Computed values

DFT-PBEsol run on Sr3Ag2Mg2P4 in P-3m1 finished: C33 = 89.04 GPa, C44 = 40.24 GPa, Poisson's ratio ν_H in the Hill approximation = 0.226, longitudinal wave velocity of the polycrystalline aggregate = 5.176 km s⁻¹, polycrystalline transverse sound velocity = 3.081 km s⁻¹, elastic Debye temperature θ_D = 358.8 K
DFT-r2SCAN run on Sc₃Y₂N₅ in I4/mmm, No. 139 finished: hole effective mass (harmonic mean over directions) = 0.362 m0
DFT-r2SCAN run on cobalt distannide in I4/mcm, No. 140 (remark: without LO-TO splitting) finished: maximum zone-center phonon frequency (no LO-TO splitting) = 226 1/cm
optB88-vdW run on SrPbHgO₂ICl in Cm, No. 8 (remark: doubtful: it includes the strain energy of another functional's geometry) finished: ΔE_f = -1.66 eV atom⁻¹
DFT-PBEsol run on Pt₂IrAg in Pmmm, No. 47 finished: near-Fermi-level density of states (DOS, window half-width ≈ 0.2 eV) = 1.275 states/eV per atom, average v_F = 2.646 10⁵ m/s, polycrystalline shear modulus in the Voigt-Reuss-Hill approximation = 85.01 GPa, modulus of elasticity (Hill average) = 229.1 GPa, direction-averaged Drude plasma frequency = 5.225 eV, orientationally averaged ρλ figure of merit = 7.627 10⁻¹⁶ Ω m²
r2SCAN+D3(BJ) run on nitrogen in P6₃/mmc, No. 194, ε = +4.5% along [112̄0], all other strain components zero (remark: without LO-TO splitting) finished: maximum zone-center phonon frequency (no LO-TO splitting) = 2498 1/cm; vs lab value: unstrained N2 (Pa-3): highest zone-centre phonon = 2328 cm⁻¹ (Raman)
mBJ run on SnPb₃SSe₂Te in Pmm2, No. 25 (remark: doubtful) finished: hole effective mass (harmonic mean over directions) = 0.096 m0
DFT-PBEsol run on TiZr₄ in I4/m, No. 87 finished: min. optical phonon freq. at Γ (imag. as negative) = 89.72 1/cm, ab-plane electron-phonon resistivity at 300 K = 55.26 μΩ·cm, phonon-limited resistivity along the c axis at 300 K = 57.95 μΩ·cm, λ_e-ph = 1.125, conduction-electron mean free path at 300 K = 1.545 nm
DFT-PBEsol run on Nb2MoSi6 in C222 finished: volume = 14.0 Å³/atom
DFT-r2SCAN run on Na₂AlInH₈ in Amm2, No. 38 finished: orientationally averaged electronic relative permittivity ε_r,∞ = 2.832, isotropically averaged refractive index n(λ → ∞) = 1.683
DFT-r2SCAN run on LuInSe₂ in R3̄m, No. 166 finished: min. optical phonon freq. at Γ (imag. as negative) = 36.72 1/cm
DFT (LDA) run on Ca2SnSe3 in P-3m1 finished: ΔE_f = -1.51 eV atom⁻¹